DFT results

crystal & space group & case & lab value & functional & remark & result \\
\hline
monoclinic Al₄Ga₆N₁₂ScY & C2 & - & - & DFT (PBEsol) & doubtful: it relaxed to a cell whose proportions differ from the given one's by over 8% & volume per atom 12 Å³ per atom \\
rhombohedral C₂Cr₃ & R3̄c & - & C2Cr3 (Pnma): Poisson's ratio = 0.26 (polycrystal, ultrasonic interferometry) & DFT (r2SCAN) & - & c33 421.5 GPa; c44 59.87 GPa; isotropic Poisson ratio (VRH) 0.384; longitudinal sound velocity vl (polycrystalline) 7.915 km/s; aggregate shear-wave velocity VS 3.431 km/s; Debye temperature from elastic constants 548.7 K \\
monoclinic ScSiTe₅Y₄ & C2/m & - & - & DFT (r2SCAN) & - & volume per atom 30 Å³ per atom \\
Rh2AgSn4 & R-3m & (10-11) surface, 3.6 Å film & - & hybrid DFT (HSE06) & - & work function Φ 4.2 eV \\
O₄PtSn & - & neutral O vacancy (V_{O}) (next to 1 Pt and 2 Sn) in a sheet, supercell of 36 atoms & - & r2SCAN+D3(BJ)-ATM & doubtful & electron affinity 5.3 eV \\
tetragonal SbScTe & I4/mmm & neutral N in an interstitial position (Nᵢ), 30-atom cell, μi = μi(pure element) & - & hybrid DFT (HSE06) & doubtful: it includes the strain energy of another functional's geometry & formation energy 1.8 eV \\
cubic Cu₂OTi₄ & Fd3̄m & Hf on the Ti site (Hf_{Ti}) (6-fold site), on 1 of 16 sublattice sites & - & DFT-LDA & doubtful: it includes the strain energy of another functional's geometry & ΔE_sub 0.3 eV \\
tetragonal RuZr₄(100) surface & I4/m & 11.7 Å slab & - & rev-vdW-DF2 & - & average DOS within approximately ±0.2 eV of the Fermi level 1.229 states/eV per atom \\